Cu3Au-type Cu3Pt, on the lattice of PtNi3 by LDA (VWN) (remark: doubtful) -> average vF 5.992 10⁵ m/s
AgCuRu [#107], +1% biaxial strain in the (110) plane by r2SCAN -> DOS within ~0.2 eV of EF 0.843 states/eV per atom, average vF 4.100 10⁵ m/s
O6Sr2TiZr [#123] by rSCAN (remark: doubtful: it includes the strain energy of another functional's geometry) -> enthalpy of formation -3.5 eV atom⁻¹
paraelectric antimony sulfoiodide, +1.2% uniaxial strain along [010] by r2SCAN+rVV10 -> V/N 30 Å3/atom; vs lab value: unstrained SbSI (Pnma): volume 29.49 Å³/atom (diffraction)
Hf2O6PbSr [#38] by PBEsol -> effective mass of electrons 0.74 mₑ
Si7Sn [#146] by GFN1-xTB (tight binding) -> V/N 21 Å3/atom
GeMg2O6Sn [#146], +2% uniaxial strain along [11-20] by SevenNet-0 (machine-learned potential) -> ΔE vs. the undeformed cell 2.896 meV per atom, uniaxial tensile stress (negative in compression) 4.308 GPa
Bi2Li3Sn2 [#12] by PBEsol -> crystal density 6.929 g/cm³, mean nearest-neighbour (NN) spacing 2.831 Å, a-axis length 12.69 Å, length of lattice vector b 4.628 Å, lattice parameter c 5.804 Å, β (conventional cell) 108.1 °
Mg4O8PbSi [#216] by MACE-MPA-0 (machine-learned potential) (remark: without LO-TO splitting) -> top zone-centre optical mode 714 cm⁻¹
B1 potassium fluoride by GW (G₀W₀@PBE) -> calculated direct gap Eg,dir 9.809 eV; vs lab value: band gap 10.9 eV
CdGe2SiTe5 [#156], -2.4% biaxial strain in the (0001) plane by r2SCAN+rVV10 -> DOS within ~0.2 eV of EF 0.503 states/eV per atom
ClO4Tl [#216], +0.75% biaxial strain in the (110) plane by PBE -> calculated bandgap energy 4.6 eV